Al2BiGaO6 (Pm) / LDA (remark: doubtful: it includes the strain energy of another functional's geometry) / ΔH_f -2.47 eV/atom
SnCs2As2 (Ibam) / PBEsol / ΔH_f -0.45 eV/atom
21R-silicon carbide / r2SCAN / ΔH_f 0.49 eV/atom [expt.: SiC (β, F-43m): formation enthalpy -65.27 kJ/mol (298.15 K)]
Pb2GeSn (Pmm2) / PBE / ΔH_f 0.19 eV/atom
Zn2Mg3O5 (R-3m) / SCAN (remark: doubtful: it includes the strain energy of another functional's geometry) / ΔH_f -2.47 eV/atom
HfSiC2 (P3m1), ordering with P3m1 symmetry, 12% of pairs unlike / optB88-vdW / ΔH_f -0.25 eV/atom
Ti2SSe3 (P-3m1), ordering with P-3m1 symmetry, 12% of pairs unlike / r2SCAN+rVV10 (remark: doubtful: it includes the strain energy of another functional's geometry) / ΔH_f -1.35 eV/atom
PbTiCa2O6 (P4/mmm) / r2SCAN / ΔH_f -2.47 eV/atom
Fe2Cr2C (P4/mmm) / r2SCAN (remark: doubtful: it includes the strain energy of another functional's geometry) / ΔH_f 0.50 eV/atom
η-MgZn2 (P63/mmc) / r2SCAN / ΔH_f -0.15 eV/atom [expt.: formation enthalpy -32.7 kJ/mol (298 K, tin solution calorimetry)]
Al5P4Bi (I-4) / revPBE+D3 / ΔH_f -0.48 eV/atom
Al2YLaO6 (R32) / SCAN (remark: doubtful: it includes the strain energy of another functional's geometry) / ΔH_f -3.71 eV/atom
CoPt5Si2Ge (Amm2) / PBEsol / ΔH_f -0.53 eV/atom
In7As6Sb (I-4m2) / r2SCAN (remark: doubtful: it includes the strain energy of another functional's geometry) / ΔH_f -0.36 eV/atom
CoNdBa3O6 (R-3c) / PBE+U / ΔH_f -2.79 eV/atom
AlSc3InN5 (Cm) / PET-OMAD-S (machine-learned potential) / ΔH_f -1.42 eV/atom
GaAlPAs (R3m) / MACE-MPA-0 (machine-learned potential) / ΔH_f -0.46 eV/atom
SnSi11 (Pmm2) / PBE / ΔH_f 0.05 eV/atom
Li4GeSiP4 (Amm2) / PBEsol / ΔH_f -0.16 eV/atom
CoFeB2 (Amm2) / LDA (remark: doubtful) / ΔH_f -0.51 eV/atom
delta′-NbN (P63/mmc), started as P63/mmc (form 2) / MACE-MPA-0 (machine-learned potential) / ΔH_f -1.11 eV/atom [expt.: NbN (phase not stated): formation enthalpy -236.4 kJ/mol (298.15 K)]
AlAg2Mg (Fm-3m) / r2SCAN+rVV10 (remark: doubtful: it includes the strain energy of another functional's geometry) / ΔH_f -0.16 eV/atom
ZnSnO2 (R3m) / r2SCAN / ΔH_f -1.22 eV/atom
beta-antimony telluride / PBE+D3(BJ) / ΔH_f -0.08 eV/atom [expt.: Sb2Te3 (rhombohedral, R-3m): formation enthalpy -56.5 kJ/mol (298 K)]
NiFeO2 (P4/mmm) / r2SCAN (remark: doubtful: it includes the strain energy of another functional's geometry) / ΔH_f -1.15 eV/atom
ScB7P8 (P-6m2) / PBE+D3(BJ) / ΔH_f 0.27 eV/atom
SnMg2GeN4 (Pc) / PBE (remark: doubtful: it includes the strain energy of another functional's geometry) / ΔH_f -0.43 eV/atom
HgSrBaP2 (P3m1) / PET-OMAD-S (machine-learned potential) / ΔH_f -0.74 eV/atom
TaNb2HfC3 (R3m) / MACE-MPA-0 (machine-learned potential) / ΔH_f -0.64 eV/atom
Mn2SeTe (P-6m2) / PBE (remark: not the ground state) / ΔH_f -0.20 eV/atom
SnSiO4 (P6_3) / MACE-MPA-0 (machine-learned potential) / ΔH_f -2.19 eV/atom
YScN2 (P4/mmm) / rev-vdW-DF2 / ΔH_f -2.01 eV/atom